DFT results

Compound  Space group  Method  Result  experimental value
W5B21  P6_3/m  r2SCAN+D4  shear modulus of a randomly oriented polycrystal 261 GPa; isotropic Young's modulus 606 GPa; orientation-averaged Poisson's ratio 0.162  -
orthorhombic perovskite sodium manganese trifluoride  -  rVV10  shear modulus of a randomly oriented polycrystal 25.2 GPa; isotropic Young's modulus 67.1 GPa; orientation-averaged Poisson's ratio 0.330; elastic modulus C11 118 GPa; elastic modulus C12 46.7 GPa; elastic modulus C13 55.6 GPa  -
BaMn2P2  I4/mmm  vdW-DF-cx  shear modulus of a randomly oriented polycrystal 52.0 GPa; isotropic Young's modulus 132 GPa; orientation-averaged Poisson's ratio 0.270; elastic modulus C11 154 GPa; elastic modulus C12 78.5 GPa; elastic modulus C13 69.7 GPa  -
half-Heusler ZrCoSb  F-43m  GGA-PBEsol  shear modulus of a randomly oriented polycrystal 85.5 GPa; isotropic Young's modulus 216 GPa; orientation-averaged Poisson's ratio 0.261; elastic modulus C11 294 GPa; elastic modulus C12 77.9 GPa; elastic modulus C13 77.9 GPa  Young's modulus = 207 GPa (half-Heusler, polycrystal, spark plasma sintered, PEM)
BGO (bismuth germanate)  -  r2SCAN meta-GGA  shear modulus of a randomly oriented polycrystal 45.3 GPa; isotropic Young's modulus 108 GPa; orientation-averaged Poisson's ratio 0.188; elastic modulus C11 120 GPa; elastic modulus C12 25.9 GPa; elastic modulus C13 25.9 GPa  C11 = 115.8 GPa (single crystal, 298 K), C12 = 27 GPa (single crystal, 298 K)
rock-salt europium telluride  -  BEEF-vdW  shear modulus of a randomly oriented polycrystal 21.7 GPa; isotropic Young's modulus 52.0 GPa; orientation-averaged Poisson's ratio 0.199; elastic modulus C11 76.6 GPa; elastic modulus C12 4.9 GPa; elastic modulus C13 4.9 GPa  C11 = 93.6 GPa (single crystal, 77.6 K, ultrasonic velocities), C12 = 6.7 GPa (single crystal, 77.6 K, ultrasonic velocities)
CsMnBr3  P63/mmc  PBE+D3  shear modulus of a randomly oriented polycrystal 7.37 GPa; isotropic Young's modulus 19.1 GPa; orientation-averaged Poisson's ratio 0.293; elastic modulus C11 27.5 GPa; elastic modulus C12 9.8 GPa; elastic modulus C13 6.2 GPa  -
titanite-type CaSi2O5  C2/c  HSE06+D3  shear modulus of a randomly oriented polycrystal 74.1 GPa; isotropic Young's modulus 196 GPa; orientation-averaged Poisson's ratio 0.325; elastic modulus C11 288 GPa; elastic modulus C12 94.5 GPa; elastic modulus C13 98.1 GPa  -
cubic hafnium(IV) nitride  -  OFR2  shear modulus of a randomly oriented polycrystal 141 GPa; isotropic Young's modulus 355 GPa; orientation-averaged Poisson's ratio 0.264; elastic modulus C11 455 GPa; elastic modulus C12 149 GPa; elastic modulus C13 149 GPa  -
rock-salt SrSe  Fm-3m  BLYP  shear modulus of a randomly oriented polycrystal 25.8 GPa; isotropic Young's modulus 63.1 GPa; orientation-averaged Poisson's ratio 0.222; elastic modulus C11 81.9 GPa; elastic modulus C12 15.8 GPa; elastic modulus C13 15.8 GPa  -
eulytine (bismuth orthosilicate)  -  optB88-vdW  shear modulus of a randomly oriented polycrystal 52.9 GPa; isotropic Young's modulus 126 GPa; orientation-averaged Poisson's ratio 0.192; elastic modulus C11 146 GPa; elastic modulus C12 29.3 GPa; elastic modulus C13 29.3 GPa  -
alpha-WB  I41/amd  revTPSS  shear modulus of a randomly oriented polycrystal 223 GPa; isotropic Young's modulus 557 GPa; orientation-averaged Poisson's ratio 0.247; elastic modulus C11 599 GPa; elastic modulus C12 254 GPa; elastic modulus C13 244 GPa  WB (β, orthorhombic Bf CrB-type, Cmcm): Young's modulus = 608 GPa